Computed values

Crystal	Case	Method	Mean atomic volume [A^3/atom]	expt.
orthorhombic potassium niobium oxide	-1% (100) biaxial strain	PET-OMat-S (machine-learned potential)	14	unstrained KNbO3 (Amm2): volume 12.94 Å³/atom (diffraction)